Crystal & Symmetry & System & experimental value & Method & Remark & Result \\
\hline
Ca3 F8 Pb1 & Pm$\bar{3}$m, #221 & - & - & r²SCAN & - & formation energy -3.80 eV/atom \\
Al4 Cu1 Hg1 & P4/mmm, #123 & - & - & OFR2 & - & volume 17.6 Å³/atom \\
Ag1 H1 Se1 & Aem2, #39 & +2% biaxial strain in the (100) plane & - & r2SCAN+D3(BJ) & - & lowest optical phonon at the zone centre (negative if imaginary) 47.94 cm⁻¹ \\
Cl6 Sn1 Zr1 & R$\bar{3}$, #148 & +1.6% uniaxial strain along [0001], other dimensions held & - & r²SCAN & - & energy relative to the unstrained cell 0.678 meV/atom; uniaxial stress, positive in tension 0.491 GPa \\
lanthanum niobate & I4$_{1}$/amd, #141 & - & LaNbO4 (C2/c): volume = 13.95 Å³/atom (diffraction) & r²SCAN & - & volume 16.5 Å³/atom \\
As1 Mo1 Sb1 & C2/m, #12 & - & - & PET-MAD-S 1.6 (machine-learned potential) & - & bulk modulus 105 GPa \\
In1 Sc2 Zn1 & Cmcm, #63 & - & - & PET-OMAD-S (machine-learned potential) & without LO-TO splitting & highest zone-center phonon 264 cm-1 \\
ScRuNiZn & Pmmm & - & - & LDA & - & volume 13.3 Å³/atom \\
Al1 Pb1 Sc3 & Pm$\bar{3}$m, #221 & - & - & GGA-PBEsol & - & density of states within about 0.2 eV of the Fermi level 0.458 states/eV per atom; shear modulus (Hill average) 30.83 GPa; Young's modulus (Hill average) 76.72 GPa; elastic constant C11 144.9 GPa; elastic constant C12 2.47 GPa; elastic constant C44 16.21 GPa \\
LiNi2P2 & I4/mmm & +3% biaxial strain in the (001) plane & - & r²SCAN & - & density of states within about 0.2 eV of the Fermi level 0.482 states/eV per atom; energy relative to the unstrained cell 14.13 meV/atom; mean in-plane stress, positive in tension 5.740 GPa \\
Pb4CdS5 & I4 & - & - & GGA-PBEsol & without LO-TO splitting & highest zone-center phonon 227 cm-1 \\
Al1 As1 Ba2 O6 & Fm$\bar{3}$m, #225 & - & - & r²SCAN & - & volume 11.8 Å³/atom \\
2H-tungsten diselenide & P6$_{3}$/mmc, #194 & - & a = 3.289, c = 12.988 Å, density = 9 g/cm³ (hexagonal) & r2SCAN+D3(BJ) & - & lattice constant a 3.297 Å; lattice constant c 13.08 Å; density 9.219 g/cm³; mean distance to the nearest neighbour 2.528 Å; shortest distance from Se to its first shell of neighbours 2.528 Å; longest distance from Se to its first shell of neighbours 2.528 Å \\
PbZn4SSe4 & R3m & on the lattice of CdZn4SSe4 & - & GW (G₀W₀@PBE) & - & calculated smallest direct gap 1.740 eV \\
Cu2ZnGeSeSTe2 & Cm & on the lattice of Cu2ZnSiSeSTe2 & - & HSE & doubtful & calculated band gap 0.50 eV \\
Ag2 Ge1 S4 Zn1 & I$\bar{4}$2m, #121 & - & band gap = 2.5 eV (tetragonal) & HSE12s & - & calculated band gap 1.90 eV \\